Calculated properties

WMo3S8 in P-6m2, no. 187; PBE+D3(BJ); average volume per atom 17.3 Å³/atom
Be3ZnO4 in I-42m, no. 121, +1% biaxial strain in the (001) plane; DFT-PBEsol; average volume per atom 8.0 Å³/atom
AgCd2CCl in Pmm2, no. 25, Pmm2 order; DFT-PBE; average volume per atom 18.9 Å³/atom
SnB2CGe in Ima2, no. 46, at 9 GPa; PW91 (remark: doubtful: this method may have relaxed the cell to another structure than the given one); average volume per atom 13.8 Å³/atom
titanium nitride in P63/mmc, no. 194; DFT-PBEsol; average volume per atom 9.6 Å³/atom [experimental value: TiN (Fm-3m): volume 9.49 Å³/atom (diffraction)]
ZrTiSe4 in I-4m2, no. 119, -1.5% uniaxial strain along [100]; GFN1-xTB (tight binding); average volume per atom 23.3 Å³/atom [experimental value: unstrained ZrTiSe4 (P2/m): volume 23.13 Å³/atom (diffraction)]
AgInBi2 in Immm, no. 71, +1% biaxial strain in the (001) plane; PET-OMAD-S (machine-learned potential); average volume per atom 27.0 Å³/atom
As in P4/mmm; r2SCAN+D3(BJ); average volume per atom 19.4 Å³/atom [experimental value: As (R-3m): volume 21.53 Å³/atom (diffraction)]
open-framework Si (Si24) in Cmcm, at 4 GPa; GFN1-xTB (tight binding); average volume per atom 22.6 Å³/atom [experimental value: Si (Fd-3m) at ambient pressure: volume 20.02 Å³/atom (298 K, diffraction)]
Au2PbP2 in Cmcm, no. 63; DFT-PBE; average volume per atom 21.7 Å³/atom [experimental value: volume 20.64 Å³/atom (diffraction)]
CaIrO3-type Ga2O3 in Cmcm; DFT-PBEsol; average volume per atom 9.3 Å³/atom [experimental value: Ga2O3 (C2/m): volume 10.44 Å³/atom (273 K, diffraction)]
Bi3Fe2NiO9 in C2/m, no. 12; PBE+U; average volume per atom 12.6 Å³/atom